Simulation summary

crystal & space group & system & functional & remark & computed band gap Eg [eV] & expt. \\
\hline
Sc2ZnO4 & #160 & at p = 12 GPa & HSE06 & - & 4.49 & - \\
V4N2AsSb & #187 & - & HSE03 & - & 0.00 & - \\
V6Mo3ZnW2 & Immm & - & HSE03 & - & 0.00 & - \\
chalcopyrite CuInS2 & I-42d & +3% biaxial strain in the (001) plane & evGW0@r2SCAN & - & 0.42 & unstrained CuInS2 (I-42d): band gap 1.5 eV (optical absorption and thermoreflectance) \\
MgZn5S4Te2 & #8 & - & r2SCAN+rVV10 & - & 1.51 & - \\
Zn2SiTe4 & I-42m & - & r2SCAN & - & 1.65 & - \\
ottemannite (tin sesquisulfide) & - & uniaxial [010] strain of +0.5% & PBEsol0 & - & 1.94 & unstrained Sn2S3 (Pnma): band gap 1.1 eV \\
La3Te2O & #12 & - & HSE06 & - & 0.00 & - \\
InAlBAs3 & #8 & - & GW (G0W0@PBEsol) & - & 0.90 & - \\
Nb2AlN & #194 & - & r2SCAN+rVV10 & - & 0.00 & - \\
Cd2CoSn & #194 & - & HSE06 & - & 0.00 & - \\
sodium peroxide & #12 & - & r2SCAN+D4 & - & 2.70 & - \\
CsK3Au2As2 & #6 & - & r2SCAN50 & - & 3.45 & - \\
WRe2S5Te & Cm & - & HSE06+D3(BJ) & doubtful & 0.40 & - \\
In2Al3PAs4 & #119 & +3.6% shear, axes [001] and [100] & HSE06 & - & 1.73 & - \\
Bi2OSe2 & #36 & - & r2SCAN & - & 1.34 & - \\
MgFePt2 & #123 & - & HSE06 & - & 0.00 & - \\
Ta2CN & #156 & - & r2SCAN+D3(BJ) & - & 0.00 & - \\
KTlPb2Cl6 & #146 & - & HSE06 & - & 3.92 & - \\
Ru3NiAl4 & #47 & - & r2SCAN+rVV10 & - & 0.00 & - \\
NaAgF2 & #11 & uniaxial [100] strain of -1% & HSE06 & - & 2.56 & - \\
CaLaRhNi & #38 & - & r2SCAN+rVV10 & - & 0.00 & - \\
Ga3BP4 & P-4m2 & +2.25% biaxial strain in the (001) plane & QSGW & - & 1.68 & - \\
NbMo4 & #166 & - & HSE06 & - & 0.00 & - \\
CaAg2SiS3Se & #1 & - & HSE06 & - & 1.57 & - \\
In3Ga5P2As6 & #160 & +1.6% isotropic strain within the (0001) plane & HSE06 & - & 0.58 & - \\
InAl2BN4 & #111 & uniaxial [001] strain of +3.6% & HSE06 & - & 3.41 & - \\
cadmium(II) oxide & #160 & uniaxial [0001] strain of -1% & rSCAN & doubtful: the gap is so narrow that the bands may be crossed or inverted & 0.11 & unstrained CdO (rock-salt, Fm-3m): band gap 0.8 eV (298 K, indirect) \\
magnesium orthosilicate & #164 & +0.5% isotropic strain within the (0001) plane & evGW0@r2SCAN & - & 8.03 & unstrained Mg2SiO4 (Pnma): optical gap 8.4 eV (optical absorption and reflectivity) \\
Ti5Mo4Al & #123 & - & LDA (VWN) & - & 0.00 & - \\
tantala & #12 & - & HSE06 & doubtful: a label or description may not fit the structure that was computed & 4.71 & Ta2O5 (phase not stated): band gap 3.9 eV \\
lithium platinate & #12 & at p = 15 GPa & HSE06 & - & 4.00 & Li2PtO3 (C2/m) at ambient pressure: band gap 2.3 eV (UV-visible reflectance) \\